Pb2PtSe2 (P1) by r²SCAN -> cell volume per atom 26.4 Å³ per atom
YVO3 (Pnma) by HSE -> cell volume per atom 11.2 Å³ per atom [observed: volume 11.14 Å³/atom (diffraction)]
Ca₂Ta₃N₆ (P6₃/mcm, hexagonal) by r²SCAN -> cell volume per atom 13.1 Å³ per atom
Pt₃Ag₂Au₄ (C2/m, monoclinic) by r2SCAN+rVV10 -> cell volume per atom 16.3 Å³ per atom
CuScTi2N4 (P-3m1) by r²SCAN -> cell volume per atom 11.0 Å³ per atom
CsLiBa2TiNb2O10 (C2/m) by r²SCAN -> cell volume per atom 14.0 Å³ per atom
MnGa₃Nb₁₁WO₃₆ (P1, triclinic) by r²SCAN -> cell volume per atom 12.1 Å³ per atom
Zr3O (P63cm), no spin by r²SCAN -> cell volume per atom 17.9 Å³ per atom [observed: Zr3O (R-3c): volume 17.83 Å³/atom (diffraction)]
lithium zinc nitride (F-43m, cubic) by r2SCAN+rVV10 -> cell volume per atom 9.5 Å³ per atom [observed: volume 9.67 Å³/atom (diffraction)]
HfTa₂B₂C₂ (P-6m2, hexagonal) by GGA-PBEsol -> cell volume per atom 10.4 Å³ per atom
CsCuWTe4 (I-4) by r2SCAN+rVV10 -> cell volume per atom 34.2 Å³ per atom
Bi₈Ga₁₄TiRuO₃₆ (P1, triclinic) by r2SCANh -> cell volume per atom 13.0 Å³ per atom
LiAlSiO4 (I-4) by r²SCAN -> cell volume per atom 11.5 Å³ per atom [observed: LiAlSiO4 (Pna21): volume 11.54 Å³/atom (diffraction)]
Ta₃Nb₂O₁₁ClF (P1, triclinic) by r2SCAN+D4 -> cell volume per atom 15.4 Å³ per atom
CaIn₃GeN₅ (C222₁, orthorhombic) by r²SCAN -> cell volume per atom 14.8 Å³ per atom
Bi₂ZnO₄ (Ccce, orthorhombic) by r2SCAN+D4 -> cell volume per atom 15.8 Å³ per atom
LiSbS₂ (R-3, rhombohedral) by HSE -> cell volume per atom 22.2 Å³ per atom
YScZr₄V₆N₆ (Pmm2, orthorhombic) by r²SCAN -> cell volume per atom 13.1 Å³ per atom
Al7GeW12O48 (P1) by r²SCAN -> cell volume per atom 15.4 Å³ per atom
Mg₁₁Zn₄VS₁₆ (I4/mmm, tetragonal) by r²SCAN -> cell volume per atom 17.2 Å³ per atom
LaTh₂Ru₃ (Pmmn, orthorhombic) by r²SCAN -> cell volume per atom 22.5 Å³ per atom
Mg₂₄HgZn₇O₃₂ (P-42m, tetragonal) by HSEsol -> cell volume per atom 9.4 Å³ per atom
La₁₅ReO₁₆Se₄S₈ (Pmm2, orthorhombic) by r²SCAN -> cell volume per atom 20.4 Å³ per atom
Ca₃FeScSi₃O₁₂ (Ia-3, cubic) by r2SCAN+U -> cell volume per atom 11.2 Å³ per atom
Ba₈LaZn₃Ta₆O₂₇ (P-31m, trigonal) by r²SCAN -> cell volume per atom 13.7 Å³ per atom
NiInAlBr6 (P21/m) by r²SCAN -> cell volume per atom 35.0 Å³ per atom
Mg₁₆TcAs₇N₂₄ (P1, triclinic) by r2SCANh -> cell volume per atom 12.0 Å³ per atom
CsY₂Sc₂GeS₄ (R-3m, rhombohedral) by r²SCAN -> cell volume per atom 23.5 Å³ per atom
Ti₈ON₇ (Fm-3m, cubic) by r²SCAN -> cell volume per atom 9.5 Å³ per atom
Rh2WO6 (P-31m) by GGA-PBEsol -> cell volume per atom 10.3 Å³ per atom
Ba₂SrLa₅Ga₁₂ (Pmm2, orthorhombic) by r2SCAN+rVV10 -> cell volume per atom 27.0 Å³ per atom
Hf₂PdN (P4/nmm, tetragonal) by r²SCAN -> cell volume per atom 14.9 Å³ per atom